DFT results

Formula & Symmetry & Case & Theory & Remark & Result & experiment \\
\hline
face-centered cubic palladium & - & - & r2SCAN & - & mean atomic volume 15 Å³/atom & volume 14.71 Å³/atom (diffraction) \\
HfTiGe₂Te₈ & No. 8 & neutral Vac(Ge) center (next to 3 Te and 1 Ti), 36-site supercell & LDA & - & total magnetic moment per cell 0.056 Bohr magnetons; highest spin moment of any atom 0.010 Bohr magnetons & - \\
LiMgPtSn & F-43m & - & PBEsol & - & ΔEf -0.7 eV/atom & - \\
W₂Mo₂Se₃Te₅ & No. 156 & As(Te) center (site 4 of 5), As doping level: 6.67% & PBE & doubtful & total magnetic moment per cell 0.000 Bohr magnetons; highest spin moment of any atom 0.000 Bohr magnetons & - \\
FePtSb & No. 189 & - & r2SCAN & - & density of states within about 0.4 eV of the Fermi energy 0.678 states/eV per atom; spin polarization around the Fermi energy -46.49 %; highest spin moment of any atom 2.959 Bohr magnetons & - \\
HfTiV2O8 & C222 & - & TPSS & doubtful: it includes the strain energy of another functional's geometry & ΔH_mix relative to TiVO₄ (I4̄m2) and HfVO₄ (I4̄m2) 1.611 meV/atom & - \\
(100)-oriented CoNiSi₂ surface & No. 4 & film thickness 8.8 Å & PBE & - & density of states within about 0.2 eV of the Fermi energy 0.603 states/eV per atom & - \\
Cu₃RhCo₂Al₆ & No. 65 & - & WC & - & density of states within about 0.4 eV of the Fermi energy 0.463 states/eV per atom & - \\